Task: estimate the r²SCAN result for Sc<sub>2</sub>La<sub>2</sub>Si<sub>2</sub>O (space group I4/mmm, no. 139).
Answer: highest magnetic moment on any atom 0.18 μ_B, saturation magnetization 0.13 T and unsigned degree of spin polarisation at E<sub>F</sub> 38 %

Q: What does r²SCAN give for Fe<sub>2</sub>Na<sub>2</sub>Ge<sub>2</sub>N (space group C2/m, no. 12)?
A: The highest magnetic moment on any atom is 2.23 μ_B, the saturation magnetization is 0.00 T, the unsigned degree of spin polarisation at E<sub>F</sub> is 0.00 % and the lowest energy among non-FM spin configurations, referenced to FM is -250 meV per magnetic atom.

Task: estimate the r²SCAN result for Co<sub>2</sub>Fe<sub>7</sub> (space group P-3m1, no. 164).
Answer: highest magnetic moment on any atom 2.89 μ_B, saturation magnetization 2.49 T, unsigned degree of spin polarisation at E<sub>F</sub> 23 % and lowest energy among non-FM spin configurations, referenced to FM 150 meV per magnetic atom

Task: estimate the r2SCAN+rVV10 result for VCs<sub>2</sub>Se<sub>3</sub> (space group Cmcm, no. 63) (remark: the magnetic order is undecided).
Answer: highest magnetic moment on any atom 1.11 μ_B, saturation magnetization 0.06 T and lowest energy among non-FM spin configurations, referenced to FM 0.0 meV per magnetic atom

Q: What does r²SCAN give for CuMn2O4 (space group Imma)?
A: The highest magnetic moment on any atom is 3.32 μ_B, the saturation magnetization is 0.49 T and the lowest energy among non-FM spin configurations, referenced to FM is -13 meV per magnetic atom.

Q: What does r²SCAN give for FeNb<sub>8</sub> (space group Fmmm, no. 69)?
A: The highest magnetic moment on any atom is 2.21 μ_B, the saturation magnetization is 0.00 T, the unsigned degree of spin polarisation at E<sub>F</sub> is 0.00 % and the lowest energy among non-FM spin configurations, referenced to FM is -22 meV per magnetic atom.

Task: estimate the r²SCAN result for Mo<sub>7</sub>FeCu<sub>16</sub>O<sub>32</sub> (space group P1, no. 1).
Answer: highest magnetic moment on any atom 3.12 μ_B, saturation magnetization 0.03 T and lowest energy among non-FM spin configurations, referenced to FM 2 meV per magnetic atom

Q: What does HSE06 give for CrGa<sub>7</sub>La<sub>8</sub>O<sub>24</sub> (space group P-1, no. 2)?
A: The highest magnetic moment on any atom is 2.42 μ_B, the saturation magnetization is 0.07 T and the lowest energy among non-FM spin configurations, referenced to FM is 0.0 meV per magnetic atom.

Q: What does r²SCAN give for NbTi<sub>5</sub>Mg<sub>4</sub>O<sub>16</sub> (space group P1, no. 1) (remark: the magnetic order is undecided)?
A: The highest magnetic moment on any atom is 0.21 μ_B, the saturation magnetization is 0.04 T and the lowest energy among non-FM spin configurations, referenced to FM is 0.0 meV per magnetic atom.

Task: estimate the r2SCAN+U result for Fe13Ti7O30 (space group P1).
Answer: highest magnetic moment on any atom 3.90 μ_B, saturation magnetization 0.09 T and lowest energy among non-FM spin configurations, referenced to FM -85 meV per magnetic atom

Task: estimate the r2SCAN+rVV10 result for GaAuTi<sub>6</sub> (space group Pm-3, no. 200) (remark: the magnetic order is undecided).
Answer: highest magnetic moment on any atom 0.34 μ_B, saturation magnetization 0.00 T, unsigned degree of spin polarisation at E<sub>F</sub> 0.00 % and lowest energy among non-FM spin configurations, referenced to FM -1 meV per magnetic atom

Task: estimate the r²SCAN result for Y2AlVO6 (space group P21/c) (remark: the magnetic order is undecided).
Answer: highest magnetic moment on any atom 1.49 μ_B, saturation magnetization 0.22 T and lowest energy among non-FM spin configurations, referenced to FM -1 meV per magnetic atom

Task: estimate the r2SCAN+U result for Ti<sub>8</sub>Ga<sub>7</sub>BiF<sub>48</sub> (space group P-1, no. 2) (remark: the magnetic order is undecided).
Answer: highest magnetic moment on any atom 0.73 μ_B, saturation magnetization 0.11 T and lowest energy among non-FM spin configurations, referenced to FM 0.0 meV per magnetic atom

Q: What does r2SCAN+U give for CrAsO<sub>4</sub> (space group I4<sub>1</sub>md, no. 109)?
A: The highest magnetic moment on any atom is 2.36 μ_B and the lowest energy among non-FM spin configurations, referenced to FM is -13 meV per magnetic atom.

Q: What does r2SCAN+rVV10 give for MgGd<sub>3</sub>N (space group Pm-3m, no. 221)?
A: The highest magnetic moment on any atom is 7.05 μ_B, the saturation magnetization is 2.23 T, the unsigned degree of spin polarisation at E<sub>F</sub> is 38 % and the lowest energy among non-FM spin configurations, referenced to FM is 9 meV per magnetic atom.

Q: What does r²SCAN give for CuGaCr4S8 (space group F-43m)?
A: The highest magnetic moment on any atom is 2.73 μ_B, the saturation magnetization is 0.00 T and the lowest energy among non-FM spin configurations, referenced to FM is -3 meV per magnetic atom.
Experimentally, CuGaCr4S8 (F-43m) has an ordered moment of 2.47 μB (for Cr, 2 K, powder neutron diffraction).

Task: estimate the r2SCAN+rVV10 result for Zr<sub>3</sub>CrSe<sub>8</sub> (space group R-3m, no. 166) (remark: the magnetic order is undecided).
Answer: highest magnetic moment on any atom 2.83 μ_B, saturation magnetization 0.00 T, unsigned degree of spin polarisation at E<sub>F</sub> 0.00 % and lowest energy among non-FM spin configurations, referenced to FM -1 meV per magnetic atom

Q: What does r2SCAN+rVV10 give for TiIn<sub>7</sub>As<sub>8</sub>S<sub>32</sub> (space group I-4, no. 82) (remark: the magnetic order is undecided)?
A: The highest magnetic moment on any atom is 0.56 μ_B, the saturation magnetization is 0.01 T and the lowest energy among non-FM spin configurations, referenced to FM is 0.0 meV per magnetic atom.

Task: estimate the r²SCAN result for TiCoSi (space group Pnma).
Answer: highest magnetic moment on any atom 0.68 μ_B, saturation magnetization 0.25 T, unsigned degree of spin polarisation at E<sub>F</sub> 16 % and lowest energy among non-FM spin configurations, referenced to FM 17 meV per magnetic atom

Task: estimate the r²SCAN result for umangite (Cu<sub>3</sub>Se<sub>2</sub>) (remark: the magnetic order is undecided).
Answer: highest magnetic moment on any atom 0.11 μ_B, saturation magnetization 0.07 T, unsigned degree of spin polarisation at E<sub>F</sub> 25 % and lowest energy among non-FM spin configurations, referenced to FM 2 meV per magnetic atom

Q: What does r²SCAN give for GaFeU (space group P-62m, no. 189)?
A: The highest magnetic moment on any atom is 2.18 μ_B, the saturation magnetization is 0.14 T and the unsigned degree of spin polarisation at E<sub>F</sub> is 46 %.

Q: What does r²SCAN give for MnCu<sub>2</sub>Te<sub>3</sub> (space group Pmmn, no. 59)?
A: The highest magnetic moment on any atom is 3.86 μ_B, the saturation magnetization is 0.27 T, the unsigned degree of spin polarisation at E<sub>F</sub> is 63 % and the lowest energy among non-FM spin configurations, referenced to FM is 29 meV per magnetic atom.

Task: estimate the r²SCAN result for Ti4ZnIn3 (space group P4/mmm).
Answer: highest magnetic moment on any atom 0.81 μ_B, saturation magnetization 0.00 T, unsigned degree of spin polarisation at E<sub>F</sub> 0.00 % and lowest energy among non-FM spin configurations, referenced to FM -6 meV per magnetic atom

Task: estimate the r²SCAN result for Rh<sub>2</sub>FeSr<sub>4</sub>O<sub>9</sub> (space group P321, no. 150) (remark: the magnetic order is undecided).
Answer: highest magnetic moment on any atom 3.84 μ_B, saturation magnetization 0.00 T and lowest energy among non-FM spin configurations, referenced to FM -9 meV per magnetic atom